{"compound": "SrAl2Si2", "space_group": "P-3m1, No. 164", "method": "GGA-PBEsol", "lattice constant a [Å]": 4.178, "lattice constant c [Å]": 7.329, "expt.": "a = 4.19, c = 7.429 Å (trigonal CaAl2Si2-type, powder XRD)"}
{"compound": "MoSeTe", "system": "nanosheet", "method": "r²SCAN", "lattice constant a [Å]": 3.439, "mean distance to the nearest neighbour [Å]": 2.605, "height between the outermost atoms [Å]": 3.450, "mean distance from Se to its 3 nearest neighbours [Å]": 2.551}
{"compound": "ordered W0.75Mo0.25Si2", "space_group": "Cmmm, No. 65", "system": "Ga(Si) center (next to 1 Mo, 5 Si and 4 W), 1 of 24 replaced", "method": "GGA-PBE", "lattice constant a [Å]": 4.564, "lattice constant b [Å]": 7.904, "lattice constant c [Å]": 9.126, "mean distance from the doped site to its 10 nearest neighbours [Å]": 2.659, "change in volume per atom [%]": 0.486}
{"compound": "B2 nickel monoaluminide", "space_group": "Pm-3m, No. 221", "system": "Pt(Ni) center, 1 of 16 replaced", "method": "GGA-PBE", "lattice constant a [Å]": 2.907, "mean distance from the doped site to its 8 nearest neighbours [Å]": 2.583, "change in volume per atom [%]": 1.462}
{"compound": "ordered Si0.5Ge2.5N4", "space_group": "I-4, No. 82", "system": "Ga(Ge) center (site 2 of 2), x_Ga = 20%", "method": "GGA-PBE", "lattice constant a [Å]": 6.841, "lattice constant c [Å]": 6.869, "mean distance from the doped site to its 4 nearest neighbours [Å]": 1.895, "change in volume per atom [%]": 1.822}
{"compound": "ordered MoSe0.5Te1.5", "space_group": "Pm, No. 6", "method": "PBE+D3(BJ)", "lattice constant a [Å]": 6.248, "lattice constant b [Å]": 3.415, "lattice constant c [Å]": 13.07, "density [g/cm³]": 7.803, "mean distance to the nearest neighbour [Å]": 2.657, "β of the conventional cell [°]": 93.98}
{"compound": "Mg3CuO4", "space_group": "Pm-3m", "system": "Fe substituting for Mg, 1 in 12", "method": "r²SCAN", "lattice constant a [Å]": 4.206, "mean distance from the doped site to its 6 nearest neighbours [Å]": 2.084, "change in volume per atom [%]": 0.998}
{"compound": "In2AsSb", "space_group": "P3m1", "method": "r²SCAN", "lattice constant a [Å]": 4.470, "lattice constant c [Å]": 7.363}
{"compound": "zirconium(IV) sulfide", "space_group": "P-3m1, No. 164", "method": "PBE+D3(BJ)", "lattice constant a [Å]": 3.634, "lattice constant c [Å]": 5.717, "density [g/cm³]": 3.946, "mean distance to the nearest neighbour [Å]": 2.557, "mean spacing of the layers [Å]": 5.717, "expt.": "a = 3.68, c = 5.85 Å (CdI2 type), density 3.87 g/cm³ (C6 (CdI2 type), 298 K)"}
{"compound": "ordered Hf0.5Ti1.5N", "space_group": "Amm2, No. 38", "system": "Sn(Ti) center (site 2 of 2), x_Sn = 8.33%", "method": "r²SCAN", "lattice constant a [Å]": 3.114, "lattice constant b [Å]": 6.929, "lattice constant c [Å]": 7.441, "mean distance from the doped site to its 3 nearest neighbours [Å]": 2.383, "change in volume per atom [%]": 2.321}
{"compound": "HfTi3N4", "space_group": "Cmmm", "system": "Zr substituting for Ti (site 2 of 2), under +1% of biaxial strain in the (001) plane ({110} on the underlying cubic axes), 8.33% Zr", "method": "GGA-PBEsol", "lattice constant a [Å]": 6.115, "lattice constant b [Å]": 8.665, "lattice constant c [Å]": 3.050, "mean distance from the doped site to its 6 nearest neighbours [Å]": 2.187, "change in volume per atom [%]": 0.989}
{"compound": "Mg2Zn5O7", "space_group": "R3m, No. 160", "system": "Cu(Zn) center (site 5 of 5), 1 of 15 replaced", "method": "r²SCAN", "lattice constant a [Å]": 3.222, "lattice constant c [Å]": 55.16, "mean distance from the doped site to its 4 nearest neighbours [Å]": 1.982, "change in volume per atom [%]": -0.076}